{"compound": "trigonal tantalum vanadium carbide TaVC", "space_group": "#156", "method": "DFT (PBEsol)", "bulk modulus [GPa]": 248}
{"compound": "monoclinic bismuth iridium oxide Bi₅Ir₂O₁₂", "space_group": "#12", "method": "DFT (r2SCAN)", "bulk modulus [GPa]": 120}
{"compound": "CoAs2O6", "space_group": "P-31m", "method": "r2SCAN+U+rVV10", "bulk modulus [GPa]": 176}
{"compound": "orthorhombic intermetallic Y₄Co", "space_group": "#43", "method": "DFT (r2SCAN)", "bulk modulus [GPa]": 42}
{"compound": "hexagonal nickel scandium aluminum sulfide NiSc₃AlS₇", "space_group": "#173", "method": "DFT (r2SCAN)", "bulk modulus [GPa]": 82}
{"compound": "Ni2PtAl3", "space_group": "P4/mmm", "method": "DFT (r2SCAN)", "bulk modulus [GPa]": 186}
{"compound": "Dy3AsS2", "space_group": "Immm", "method": "DFT (r2SCAN)", "bulk modulus [GPa]": 96}
{"compound": "W3Mo", "space_group": "Fm-3m", "method": "DFT (r2SCAN)", "bulk modulus [GPa]": 309}
{"compound": "LuP3O9", "space_group": "Cc", "method": "r2SCAN+rVV10", "bulk modulus [GPa]": 40}
{"compound": "tetragonal manganese aluminum germanide Mn₂AlGe", "space_group": "#107", "method": "DFT (r2SCAN)", "bulk modulus [GPa]": 80}
{"compound": "trigonal iron cobalt germanide Fe₃Co₄Ge₂", "space_group": "#164", "method": "DFT (r2SCAN)", "bulk modulus [GPa]": 180}
{"compound": "tetragonal CaBeSi₂Sb₄", "space_group": "#82", "method": "DFT (r2SCAN)", "bulk modulus [GPa]": 47}
{"compound": "Bi2Fe2Al2O9", "space_group": "Pbam", "method": "r2SCAN+U", "bulk modulus [GPa]": 101}
{"compound": "defect chalcopyrite zinc indium selenide", "method": "r2SCAN+rVV10", "bulk modulus [GPa]": 38}
{"compound": "rhombohedral zinc aluminum telluride Zn₃Al₂Te₆", "space_group": "#146", "method": "DFT (r2SCAN)", "bulk modulus [GPa]": 36}
{"compound": "tetragonal niobium sulfide Nb₅S₄", "space_group": "#87", "method": "DFT (r2SCAN)", "bulk modulus [GPa]": 143}
{"compound": "rhombohedral zirconium niobium selenide Zr₃NbSe₈", "space_group": "#166", "method": "r2SCAN+rVV10", "bulk modulus [GPa]": 33}
{"compound": "1T-platinum ditelluride", "method": "r2SCAN+rVV10", "bulk modulus [GPa]": 57}
{"compound": "zeta-dimanganese nitride", "space_group": "#60", "method": "DFT (r2SCAN)", "bulk modulus [GPa]": 111}
{"compound": "monoclinic CaAl₄O₇ (calcium dialuminate)", "space_group": "#15", "method": "DFT (r2SCAN)", "bulk modulus [GPa]": 123, "expt.": "bulk modulus = 123 GPa (single crystal, high-pressure synchrotron single-crystal X-ray diffraction)"}
{"compound": "tetragonal CuGa₂AsTe₂", "space_group": "#119", "method": "r2SCAN+rVV10", "bulk modulus [GPa]": 63}
{"compound": "Ba10Cu5O17", "space_group": "P-1", "method": "DFT (r2SCAN)", "bulk modulus [GPa]": 85}
{"compound": "tetragonal intermetallic Th₂Cu₂Sn", "space_group": "#127", "method": "r2SCAN+rVV10", "bulk modulus [GPa]": 95}
{"compound": "triclinic chromium oxide Cr₈O₂₁", "space_group": "#2", "method": "r2SCAN+U", "bulk modulus [GPa]": 30}